Measurements on unstrained Ge2N2O (Cmc21) find a volume of 13.68 Å³/atom (diffraction). When Ge2N2O (Cmc21, No. 36) ((001) plane strained biaxially by +1%) is calculated with GGA-PBE, the V/N is 14.6 Å3/atom. When SnAlS2F (P4/mmm, No. 123) is calculated with GGA-PBEsol, the V/N is 16.7 Å3/atom.